At the PBEsol level, CaRh2GaSi in I4mm (at 10 GPa) (remark: without LO-TO splitting) shows a highest Γ-point phonon frequency of 413 cm-1.
At the N12 level, kotulskite (palladium monotelluride) (under biaxial strain of +0.5% in the (0001) plane) (remark: without LO-TO splitting) shows a highest Γ-point phonon frequency of 190 cm-1.
According to vdW-DF3-opt2, ordered Mg0.5Hg0.5Se0.75Te0.25 in R3m, #160 (under biaxial strain of +2% in the (11-20) plane) (remark: without LO-TO splitting) has a highest Γ-point phonon frequency of 291 cm-1.
According to PET-OMat-S (machine-learned potential), Ti2RhPtGe2 in P-6m2, #187 (remark: without LO-TO splitting) has a highest Γ-point phonon frequency of 277 cm-1.
At the PBEsol level, B2 ScPt (remark: without LO-TO splitting) shows a highest Γ-point phonon frequency of 169 cm-1.
According to r2SCAN, ThSF2 in Pmmn, #59 (remark: without LO-TO splitting) has a highest Γ-point phonon frequency of 416 cm-1.
At the PET-OMat-S (machine-learned potential) level, CuZn2Ga in P63/mmc, #194 (remark: without LO-TO splitting) shows a highest Γ-point phonon frequency of 210 cm-1.
According to r2SCAN, LiSi2P3 in Imm2, #44 (+1.5% shear deformation between [001] and [100]) (remark: without LO-TO splitting) has a highest Γ-point phonon frequency of 526 cm-1.
According to r2SCAN+D3(BJ), NbS2 in R-3m (-1.5% biaxial strain in the (0001) plane) (remark: without LO-TO splitting) has a highest Γ-point phonon frequency of 414 cm-1. In experiments on unstrained NbS2 (3-layer polytype, R3m), the highest zone-centre phonon is 450 cm⁻¹ (Raman spectroscopy).
At the PET-OMat-S (machine-learned potential) level, LuRhAu2 in P4/mmm (remark: without LO-TO splitting) shows a highest Γ-point phonon frequency of 159 cm-1.
At the PBEsol level, Li2SiO3 in Cc (remark: without LO-TO splitting) shows a highest Γ-point phonon frequency of 1005 cm-1.
At the r2SCAN+D3(BJ) level, LiRhS2 in P-3m1 (+4.5% shear strain between [0001] and [1-100]) (remark: without LO-TO splitting) shows a highest Γ-point phonon frequency of 353 cm-1.
According to r2SCAN, TiPtCuIn in F-43m, #216 (remark: without LO-TO splitting) has a highest Γ-point phonon frequency of 199 cm-1.
At the HSE06 level, LaYS2 in R-3m, #166 (remark: without LO-TO splitting) shows a highest Γ-point phonon frequency of 282 cm-1.
According to MACE-MPA-0 (machine-learned potential), KCuC2 in P4/mmm (remark: without LO-TO splitting) has a highest Γ-point phonon frequency of 1901 cm-1. Experimentally, KCuC2 (P42/mmc) has a highest zone-centre phonon of 1959 cm⁻¹ (powder, Raman).
According to HSE06, SrVF6 in R-3m, #166 (under biaxial strain of +1% in the (11-20) plane) (remark: doubtful: the cells may differ in a second way, such as a distortion that only some of them made, so their differences needn't come from the stated change; without LO-TO splitting) has a highest Γ-point phonon frequency of 644 cm-1.
According to PBEsol, PbSiTeO6 in P312, #149 (remark: without LO-TO splitting) has a highest Γ-point phonon frequency of 715 cm-1.
At the MACE-MPA-0 (machine-learned potential) level, ordered GaP0.4As0.2Sb0.4 in R3m, #160 (remark: without LO-TO splitting) shows a highest Γ-point phonon frequency of 354 cm-1.
According to PBEsol, NaGaAs in C2/m, #12 (under biaxial strain of -3% in the (001) plane, other dimensions fixed) (remark: without LO-TO splitting) has a highest Γ-point phonon frequency of 277 cm-1.
According to r2SCAN, ordered In0.75Al0.25P0.75Sb0.25 in R3m, #160 (remark: without LO-TO splitting) has a highest Γ-point phonon frequency of 351 cm-1.
According to HSE06, Ca2RhAgGa in Imm2 (on the lattice of Ca2RhCuGa) (remark: without LO-TO splitting) has a highest Γ-point phonon frequency of 263 cm-1.
At the PET-OMat-S (machine-learned potential) level, corundum vanadium trioxide in R-3c, #167 (under biaxial strain of +2% in the (11-20) plane, other dimensions fixed) (remark: doubtful: it relaxed to a cell whose proportions differ from the given one's by over 8%; without LO-TO splitting) shows a highest Γ-point phonon frequency of 616 cm-1.
At the HSE06 level, ordered In0.5Al0.5P in R3m, #160 (remark: without LO-TO splitting) shows a highest Γ-point phonon frequency of 450 cm-1.
At the r2SCAN level, RbHgInBr6 in P312 (on the lattice of CsHgInBr6) (remark: without LO-TO splitting) shows a highest Γ-point phonon frequency of 177 cm-1.
According to PBEsol, La2GeMoO8 in I-4 (+0.8% biaxial strain in the (001) plane) (remark: without LO-TO splitting) has a highest Γ-point phonon frequency of 874 cm-1.
According to HSE06, Ta3W2Ni in P4/mmm, #123 (remark: without LO-TO splitting) has a highest Γ-point phonon frequency of 210 cm-1.
At the r2SCAN+D3(BJ) level, RbKAlF5 in Pmmm, #47 (remark: without LO-TO splitting) shows a highest Γ-point phonon frequency of 638 cm-1.
According to HSE06, LaPdZnGe2 in I-4m2, #119 (remark: without LO-TO splitting) has a highest Γ-point phonon frequency of 233 cm-1.
According to PET-OMAD-S (machine-learned potential), Ti5Zn in P4/mmm, #123 (remark: doubtful: it relaxed to a cell whose proportions differ from the given one's by over 8%; without LO-TO splitting) has a highest Γ-point phonon frequency of 224 cm-1.
According to PBEsol, Cu2CdSiSTe2Se in Cm, #8 (+2.4% shear deformation between [100] and [010]) (remark: without LO-TO splitting) has a highest Γ-point phonon frequency of 428 cm-1.
At the rVV10 level, GeBi4Te7 in P-3m1, #164 (under biaxial strain of -3% in the (0001) plane) (remark: without LO-TO splitting) shows a highest Γ-point phonon frequency of 148 cm-1.
According to SevenNet-l3i5 (machine-learned potential), CdYAl4 in Immm (remark: without LO-TO splitting) has a highest Γ-point phonon frequency of 313 cm-1.